Ti4O5 in I4/m, (001) plane strained biaxially by +2%
functional: WC
density of electronic states g(E) within roughly 0.2 eV on either side of the Fermi level: 0.508 states/eV per atom

Zr6GaP2 in P-62m
functional: GGA-PBEsol
density of electronic states g(E) within roughly 0.2 eV on either side of the Fermi level: 0.403 states/eV per atom

Ti3Mo2C2N3 in R3m, pressurized to 16 GPa
functional: GGA-PBEsol
density of electronic states g(E) within roughly 0.2 eV on either side of the Fermi level: 0.404 states/eV per atom

Nb3Cr2Mo4 in P-3m1
functional: optB86b-vdW
remark: doubtful
density of electronic states g(E) within roughly 0.2 eV on either side of the Fermi level: 0.642 states/eV per atom

Ba2IrNiZn6 in R-3m, uniaxial [1-100] strain of +2%
functional: BEEF-vdW
density of electronic states g(E) within roughly 0.2 eV on either side of the Fermi level: 0.391 states/eV per atom

Nb3Se2 in I4/mmm, (001) plane strained biaxially by +3%
functional: SOGGA
density of electronic states g(E) within roughly 0.2 eV on either side of the Fermi level: 0.516 states/eV per atom

HfN in P63/mmc, initial structure: P63/mmc
functional: HSE
density of electronic states g(E) within roughly 0.2 eV on either side of the Fermi level: 0.203 states/eV per atom

Ba2CaAu in Pmmn, -2.4% biaxial strain in the (100) plane
functional: GGA-PBEsol
density of electronic states g(E) within roughly 0.2 eV on either side of the Fermi level: 1.054 states/eV per atom
elastic strain energy: 4.599 meV atom⁻¹
avg. in-plane stress (+ = tension): -0.716 GPa

rocksalt InAs, pressurized to 3 GPa
functional: r²SCAN
density of electronic states g(E) within roughly 0.2 eV on either side of the Fermi level: 0.516 states/eV per atom
avg. Fermi velocity vF: 8.174 10⁵ m/s

SnSi8C in R3m, uniaxial [11-20] strain of -2.4%
functional: GFN1-xTB (tight binding)
density of electronic states g(E) within roughly 0.2 eV on either side of the Fermi level: 0.155 states/eV per atom

Ge4Si3C in R3m, -1.5% biaxial strain in the (11-20) plane
functional: GFN1-xTB (tight binding)
density of electronic states g(E) within roughly 0.2 eV on either side of the Fermi level: 0.110 states/eV per atom
elastic strain energy: 3.485 meV atom⁻¹
avg. in-plane stress (+ = tension): -1.982 GPa

HgAsP in I212121
functional: r2SCAN+rVV10
density of electronic states g(E) within roughly 0.2 eV on either side of the Fermi level: 0.088 states/eV per atom

MnGa4 in Im-3m, +1.5% shear strain between [110] and [001]
functional: LDA
remark: not the ground state
density of electronic states g(E) within roughly 0.2 eV on either side of the Fermi level: 0.539 states/eV per atom
spin polarization near EF: 33.95 %
largest atomic spin magnetic moment: 0.442 Bohr magnetons
experiment: MnGa4 (Im-3m): ordered moment = 0.8 μB (for Mn, at 1.5 K, by neutron powder diffraction, on a polycrystal)

SmScSi in I4/mmm
functional: GGA-PBEsol
density of electronic states g(E) within roughly 0.2 eV on either side of the Fermi level: 4.101 states/eV per atom
spin polarization near EF: 91.17 %
largest atomic spin magnetic moment: 5.472 Bohr magnetons

Zr2W2N3 in C2/m, uniaxial [100] strain of -0.8%
functional: HSE
density of electronic states g(E) within roughly 0.2 eV on either side of the Fermi level: 0.184 states/eV per atom
elastic strain energy: 0.718 meV atom⁻¹
tension-positive uniaxial stress: -2.605 GPa

YPd4Cu2Si in R-3m, (0001) plane strained biaxially by +0.75%
functional: HSE
density of electronic states g(E) within roughly 0.2 eV on either side of the Fermi level: 0.371 states/eV per atom
elastic strain energy: 1.184 meV atom⁻¹
avg. in-plane stress (+ = tension): 1.609 GPa

Y2AuMg in Fm-3m, (111) plane strained biaxially by -1%
functional: WC
density of electronic states g(E) within roughly 0.2 eV on either side of the Fermi level: 0.860 states/eV per atom
avg. Fermi velocity vF: 3.308 10⁵ m/s

MoMnFeZn in F-43m
functional: r²SCAN
remark: doubtful
density of electronic states g(E) within roughly 0.2 eV on either side of the Fermi level: 0.454 states/eV per atom
avg. Fermi velocity vF: 2.522 10⁵ m/s
spin polarization near EF: -29.52 %
G_VRH: 56.12 GPa
E_VRH: 149.2 GPa
elastic tensor component C11: 167.6 GPa

Zr2TiBi in Cmcm, -2.25% [001] uniaxial strain, lateral dimensions fixed
functional: WC
density of electronic states g(E) within roughly 0.2 eV on either side of the Fermi level: 1.043 states/eV per atom

PdAuCu3 in C2/c, +3% shear strain between [010] and [100]
functional: SG4
density of electronic states g(E) within roughly 0.2 eV on either side of the Fermi level: 0.315 states/eV per atom

CoPd5 in R32, pressurized to 12 GPa
functional: BLYP
density of electronic states g(E) within roughly 0.2 eV on either side of the Fermi level: 1.245 states/eV per atom
spin polarization near EF: -65.90 %
largest atomic spin magnetic moment: 2.113 Bohr magnetons

MnNi6Ga in P4/mmm, uniaxial [001] strain of -0.8%
functional: GGA-PBEsol
density of electronic states g(E) within roughly 0.2 eV on either side of the Fermi level: 0.954 states/eV per atom
spin polarization near EF: -15.62 %
largest atomic spin magnetic moment: 3.024 Bohr magnetons
magnetocrystalline anisotropy energy (positive for an easy axis): -0.013 meV atom⁻¹
magnetocrystalline anisotropy constant K (K > 0 for an easy axis): -0.190 MJ/m³
M_orb for the most magnetic atomic species: 0.013 Bohr magnetons

Cu3Sn in I4/mmm
functional: HSE
density of electronic states g(E) within roughly 0.2 eV on either side of the Fermi level: 0.168 states/eV per atom
avg. Fermi velocity vF: 12.07 10⁵ m/s

Rh7Tl in Fm-3m
functional: WC
density of electronic states g(E) within roughly 0.2 eV on either side of the Fermi level: 1.155 states/eV per atom